First-principles data

We ran DFT (LDA) on Cd2Mg2SeTe3 (space group P3m1) and found that its cell volume per atom is 30.8 Å3/atom.
Experiment gives C6H4S4 (P21/c) a volume of 13.85 Å³/atom (98 K, diffraction). We ran r2SCAN+rVV10 on monoclinic tetrathiafulvalene (C₆H₄S₄) and found that its cell volume per atom is 13.5 Å3/atom.
When Au₃Pt₂Y₃ (space group P6̄2m, hexagonal) is calculated with SevenNet-0 (machine-learned potential), the cell volume per atom is 22.1 Å3/atom.
When GeH2ClI (space group Pna21) (at 4 GPa) is calculated with r2SCAN+D3(BJ), the cell volume per atom is 18.7 Å3/atom.
When AgCoLa₂ (space group R3m, rhombohedral) is calculated with DFT-PBEsol, the cell volume per atom is 25.6 Å3/atom.
We ran DFT-PBEsol on B3N2As (space group P3m1) and found that its cell volume per atom is 8.1 Å3/atom.
When CuMoNbTi (space group Pmmm, orthorhombic) (+1.5% (001) biaxial strain) is calculated with DFT-r2SCAN, the cell volume per atom is 15.8 Å3/atom.
When Gd₂NiO₅Sr (space group Immm, orthorhombic) is calculated with PET-OMat-S (machine-learned potential), the cell volume per atom is 14.0 Å3/atom.
We ran DFT-PBEsol on Ge₄S₂SeTe (space group R3m, rhombohedral) (ordered R3m structure with 40% unlike-atom pairs) (remark: doubtful: it relaxed to a cell whose proportions differ from the given one's by over 8%) and found that its cell volume per atom is 21.6 Å3/atom.
When Sc3Hf2N4 (space group R-3m) (+0.5% uniaxial strain along [0001]) is calculated with DFT-r2SCAN, the cell volume per atom is 13.0 Å3/atom.
We ran DFT-r2SCAN on Al₅Sb₃Te₃ (space group Pmm2, orthorhombic) (+1% (001) biaxial strain) and found that its cell volume per atom is 31.5 Å3/atom.
We ran HSE06+D3(BJ) on In₃Se₄ (space group R3̄m, rhombohedral) and found that its cell volume per atom is 24.0 Å3/atom.
As measured, F6HfLi2 (P-31m) has a volume of 11.06 Å³/atom (293 K, diffraction). When F₆HfLi₂ (space group P3̄1m, trigonal) is calculated with DFT-HSE06, the cell volume per atom is 11.1 Å3/atom.
We ran MACE-MPA-0 (machine-learned potential) on ilmenite-type ZnTiO3 (space group R-3) (R-3 order with 25% unlike pairs) and found that its cell volume per atom is 10.7 Å3/atom.
We ran DFT-HSE06 on AsC₂Ti₃ (space group P6₃/mmc, hexagonal) and found that its cell volume per atom is 12.0 Å3/atom.
We ran DFT-r2SCAN on CuRu₄V₄Zn₃ (space group I4mm, tetragonal) and found that its cell volume per atom is 13.3 Å3/atom.
We ran PET-MAD-S 1.6 (machine-learned potential) on AgFRaS (space group P4/nmm, tetragonal) and found that its cell volume per atom is 23.1 Å3/atom.
As measured, C5H12O4 (I-4) has a volume of 7.49 Å³/atom (15 K, diffraction). We ran r2SCAN+rVV10 on C5H12O4 (space group I-4) and found that its cell volume per atom is 7.2 Å3/atom.
We ran PET-OMAD-S (machine-learned potential) on Ca₃Ga₃Ge₂Pd (space group P6̄2m, hexagonal) (+2% (0001) biaxial strain) and found that its cell volume per atom is 20.3 Å3/atom.
When Al₅CoNbRu₅ (space group I4̄m2, tetragonal) is calculated with HSEsol+SOC, the cell volume per atom is 13.0 Å3/atom.
When AlGaIn₂Se₄ (space group P1, triclinic) (-0.8% (010) biaxial strain) is calculated with DFT-PBEsol, the cell volume per atom is 25.5 Å3/atom.
We ran MACE-MPA-0 (machine-learned potential) on PbTe₂ (space group I4/mcm, tetragonal) and found that its cell volume per atom is 34.5 Å3/atom.
We ran DFT-PBEsol on GaPd₃ (space group P6₃/mmc, hexagonal) and found that its cell volume per atom is 14.4 Å3/atom.
When Sn6SiGe3 (space group Imm2) is calculated with DFT-PBEsol, the cell volume per atom is 29.5 Å3/atom.